DFT results

Compound, Space group, System, Method, Remark, Volume per atom [Å³/atom], measured
PbZrO3, Amm2, -, MACE-MPA-0 (machine-learned potential), -, 15.3, volume = 14.36 Å³/atom (diffraction)
TaLaSe4, "Cmc21, orthorhombic", P = 1.5 GPa, GGA-PBE, -, 25.8, -
Zn2CoO3, "Cm, monoclinic", -, rigid-ion Morse (force field), -, 11.8, -
Mo3WN4, "C2/m, monoclinic", under biaxial strain of +1.2% in the (100) plane, r²SCAN, -, 10.2, -
Co2Pt2PdNi, C2/m, +0.5% biaxial strain in the (001) plane, EAM (force field), -, 12.9, -
WSeTe, "P-6m2, hexagonal", -, LDA, -, 21.9, -
hexagonal ZnTe, "P63mc, hexagonal", -, PW91, -, 29.2, volume = 27.59 Å³/atom (diffraction)
Bi2RuAlO6, P4/mmm, -, GGA-PBE, -, 11.8, -
IrRuNb2O8, "Cmmm, orthorhombic", -, SevenNet-0 (machine-learned potential), -, 11.6, -
Sn3Si2Ge5, "R3m, rhombohedral", "ε_[0001] = -0.8%, uniaxial", MACE-MPA-0 (machine-learned potential), -, 25.8, -
AlGaBN3, "P3m1, trigonal", P = 3 GPa, PET-MAD-S 1.6 (machine-learned potential), -, 9.1, -
Zn3CdSSe3, "R3m, rhombohedral", "ε_[1-100] = -2%, uniaxial", r²SCAN, -, 23.2, -
Al2Co2Ni, "P3m1, trigonal", -, GGA-PBE, doubtful, 13.2, -
WVMo2O8, Pmmm, -, GGA-PBE, -, 10.9, -
Cu2GaAlO4, P-3m1, -0.5% uniaxial strain along [11-20], SevenNet-0 (machine-learned potential), -, 10.8, -
NbTi3O8, C2/m, -, GGA-PBEsol, -, 10.7, -
AgNa4Cl5, "Immm, orthorhombic", "ε_[010] = -0.5%, uniaxial", GGA-PBE, -, 22.7, -
AgCs2SbBr6, "I4/mmm, tetragonal", -, GGA-PBEsol, -, 34.0, -
ZnMg2O3, "P-3m1, trigonal", "ε_[1-100] = +0.8%, uniaxial", r²SCAN, -, 9.5, -
AlN, F-43m, -1.6% biaxial strain in the (001) plane, GGA-PBEsol, -, 10.3, unstrained AlN (P63mc): volume = 10.43 Å³/atom (diffraction)
Nb2PdS3Se3, "Cm, monoclinic", "ε_[010] = +1.6%, uniaxial", PBE+D3(BJ), -, 20.0, -
NiPt7Ge4Si4, "Pm, monoclinic", under biaxial strain of +1% in the (001) plane, SevenNet-l3i5 (machine-learned potential), -, 15.9, -
Al3Ti5N8, "C2/m, monoclinic", -, PET-OMat-S (machine-learned potential), -, 9.2, -
Mo2NbTaC2, "P3m1, trigonal", "P3m1 ordering, 40% unlike pairs", LDA, -, 12.8, -
MnZnOTe, P3m1, +1% biaxial strain in the (0001) plane, CHGNet 0.3.0 (machine-learned potential), -, 20.8, -
Ge4PbC3, "P3m1, trigonal", -, GFN1-xTB (tight binding), -, 16.9, -
Co2Ta, "Fd-3m, cubic", under biaxial strain of -0.5% in the (111) plane, PET-OMat-S (machine-learned potential), -, 12.5, unstrained Co2Ta (Fd-3m): volume = 12.59 Å³/atom (diffraction)
diamond cubic Si, -, -, r²SCAN, -, 20.1, "volume = 20.02 Å³/atom (298 K, diffraction)"
AlGaIn2As4, "Pmm2, orthorhombic", under biaxial strain of +1.5% in the (100) plane, PET-OMat-S (machine-learned potential), -, 27.1, -
ZnMn, "Pm-3m, cubic", -, GGA-PBEsol, not the ground state, 12.7, volume = 14.47 Å³/atom (diffraction)
Ca2InTaO6, I4/m, -, r²SCAN, -, 12.8, -
CuKCl3, "Pm-3m, cubic", -, optB88-vdW, -, 22.9, CuKCl3 (P21/c): volume = 24.06 Å³/atom (diffraction)